When MnFePdNi5 (P4/mmm) (+0.8% biaxial strain in the (100) plane) is calculated with MACE-MPA-0 (machine-learned potential), the mean atomic volume is 12.1 Å^3/atom.
When SrCaTi$_{2}$O$_{6}$ (strontium calcium titanium oxide) (Pmm2) is calculated with PBE, the mean atomic volume is 12.3 Å^3/atom.
When MoRu intermetallic (R$\bar{3}$m) is calculated with PET-MAD-S 1.6 (machine-learned potential), the mean atomic volume is 14.7 Å^3/atom.
When Pd (palladium) (Cmcm) is calculated with r2SCAN, the mean atomic volume is 15.7 Å^3/atom. Experiment gives Pd (Fm-3m) a volume of 14.71 Å³/atom (diffraction).
We ran LDA on Zn$_{2}$Hg$_{2}$Se$_{3}$Te (Pm) (-2.4% uniaxial deformation along [100]) and found that its mean atomic volume is 26.3 Å^3/atom.
We ran MACE-MPA-0 (machine-learned potential) on antifluorite magnesium stannide (at a pressure of 1 GPa) and found that its mean atomic volume is 25.4 Å^3/atom. Measurements on Mg2Sn (Fm-3m) at ambient pressure find a volume of 25.73 Å³/atom (diffraction).
We ran rigid-ion Morse (force field) on Mg4SnSiO8 (P2/m) and found that its mean atomic volume is 10.3 Å^3/atom.
When S$_{3}$Cl$_{2}$ (trisulfur dichloride) (P2$_{1}$/c) is calculated with PBE+D3(BJ), the mean atomic volume is 23.6 Å^3/atom.